First-principles data

HSE06 gives tantalum monoboride (Cmcm, No. 63) (+1.5% uniaxial strain along [001]) a lowest zone-centre optic mode frequency (negative when imaginary) of 165.3 1/cm.
PBEsol predicts that CaMoS4 (I41/a) (remark: without LO-TO splitting) has a highest optical phonon frequency at Γ of 481 1/cm.
r2SCAN predicts that CN$_{5}$Nb$_{6}$ (P-3m1, No. 164) has an E$_{form}$ of -1.05 eV/atom.
r2SCAN predicts that Cu$_{2}$GeMgSe$_{4}$ (I-42m, No. 121) (remark: without LO-TO splitting) has a highest optical phonon frequency at Γ of 290 1/cm.
HSE06 gives Ge$_{2}$HgPdY (I-4m2, No. 119) (on the lattice of YPdZnGe2) a theoretical bandgap energy of 0.00 eV.
B3LYP+SOC gives Cu$_{6}$S$_{8}$SnW (F-43m, No. 216) an atomic volume of 21.4 Å³/atom.
r2SCAN predicts that H$_{6}$IrLa (R-3m, No. 166) (-1.2% biaxial strain in the (11-20) plane) has an atomic volume of 9.2 Å³/atom.
HSE06 predicts that Ba$_{2}$FN$_{2}$ (C2/c, No. 15) (-2% biaxial strain in the (001) plane) (remark: doubtful: a missing or small moment may come from starting with too little spin, or none) has a mean density of states in a window of roughly ±0.2 eV centred on E$_{F}$ of 0.127 states/eV per atom.
PET-OMAD-S+D3(BJ) (machine-learned potential) predicts that Zr2N2Se (P63/mmc) (+1% biaxial strain in the (0001) plane, other dimensions held) has a lowest zone-centre optic mode frequency (negative when imaginary) of 76.10 1/cm.
PET-MAD-S 1.6 (machine-learned potential) gives VPtAl2 (P4/mmm) a single-crystal elastic constant C44 of 101.0 GPa, a Poisson's ratio ν$_{H}$ in the Hill approximation of 0.290, a longitudinal acoustic velocity (polycrystalline average) of 5.726 km s⁻¹, a speed of sound (shear waves, polycrystal) of 3.111 km s⁻¹ and a Debye temperature Θ$_{D}$ from the average sound velocity of 426.4 K.
PET-MAD-S 1.6 (machine-learned potential) gives BeMg$_{3}$S$_{2}$Se$_{2}$ (R3m, No. 160) (remark: without LO-TO splitting) a highest optical phonon frequency at Γ of 614 1/cm.
rVV10 gives titanium trisulphide (Cmcm, No. 63) (-0.75% biaxial strain in the (010) plane) an atomic volume of 19.1 Å³/atom. When unstrained TiS3 (P21/m) is measured, the volume is 18.12 Å³/atom (293 K, diffraction).
PBEsol+DMFT predicts that Al$_{2}$Fe (Fmmm, No. 69) has a theoretical bandgap energy of 0.00 eV.
SevenNet-0 (machine-learned potential) gives Li$_{2}$PPb$_{2}$Sb (R3m, No. 160) an incompressibility of 31 GPa.
MACE-MPA-0 (machine-learned potential) gives BaBiNiO$_{6}$ (P312, No. 149) (on the lattice of BaPtBiO6) (remark: without LO-TO splitting) a highest optical phonon frequency at Γ of 507 1/cm.
HSE06 predicts that Al$_{2}$Cd$_{2}$S$_{6}$Zn (P1, No. 1) (on the lattice of ZnCd2Al2Se6) has a theoretical minimum vertical band gap of 2.807 eV.